NbCoSi in Pnma was studied in GGA-PBE, where its largest local spin magnetic moment μ_spin equals 0.000 μB. A 2D sheet of CrCl3 was studied in GGA-PBE, where its largest local spin magnetic moment μ_spin equals 2.675 μB. Within r²SCAN, Sr2WMoO6 in Fm-3m (remark: doubtful: differences from other cells or methods may come from unequal k-meshes, smearings or other settings) is found to have a largest local spin magnetic moment μ_spin of 1.246 μB. Mo4GaSe4S4 in Cm was studied in HSE, where its largest local spin magnetic moment μ_spin equals 0.224 μB. Mg4VN4 in P-43m (-2.4% biaxial strain in the (110) plane) was studied in HSE, where its largest local spin magnetic moment μ_spin equals 1.006 μB. Experimentally, unstrained KNiF3 (perovskite, Pm-3m) has an ordered moment of 2.2 μB (for Ni). cubic perovskite KNiF3 in Pm-3m (+2.4% axial strain along [110] at fixed cross-section) was studied in GGA-PBE, where its largest local spin magnetic moment μ_spin equals 1.547 μB and its uniaxial stress σ (positive in tension) equals 2.749 GPa. Ni3SeO6 in P21/c was studied in r²SCAN, where its largest local spin magnetic moment μ_spin equals 1.660 μB. When unstrained Ni3TeO6 (R3) is measured, the ordered moment is 2.03 μB (for Ni, neutron powder diffraction). Ni3TeO6 in R3 (+2% biaxial strain parallel to (0001), zero out-of-plane strain) was studied in GGA-PBEsol, where its largest local spin magnetic moment μ_spin equals 1.477 μB, its energy relative to the unstrained structure equals 10.33 meV/atom and its average of the two in-plane principal stresses (tension taken as positive) equals 8.148 GPa. K2SrNiN6O12 in Fm-3 was studied in GGA-PBEsol, where its largest local spin magnetic moment μ_spin equals 1.375 μB. A 2D sheet of VWSe4 was studied in DFT-LDA (remark: doubtful: the smearing may have much effect on the result), where its largest local spin magnetic moment μ_spin equals 0.000 μB. AuCoAsO4 in P21/c was studied in PBE+U, where its largest local spin magnetic moment μ_spin equals 2.710 μB. MnCoOS in Cm (under uniaxial strain of -2% in the [010] direction) was studied in PBE+D2, where its largest local spin magnetic moment μ_spin equals 3.589 μB. LiFe6Ge4 in R-3m ((0001) plane strained biaxially by -0.75%) was studied in GGA-PBEsol, where its largest local spin magnetic moment μ_spin equals 1.594 μB, its energy relative to the unstrained structure equals 1.747 meV/atom and its average of the two in-plane principal stresses (tension taken as positive) equals -3.006 GPa. Within r²SCAN, Ni2SeO6 in P42/mnm is found to have a largest local spin magnetic moment μ_spin of 1.140 μB. Ta3Co2NiB in Fd-3m was studied in GGA-PBE, where its largest local spin magnetic moment μ_spin equals 0.000 μB. Within r2SCAN+rVV10, Cs2AgTiF6 in Fm-3m (at the lattice parameters of Rb2AgTiF6) is found to have a largest local spin magnetic moment μ_spin of 0.906 μB.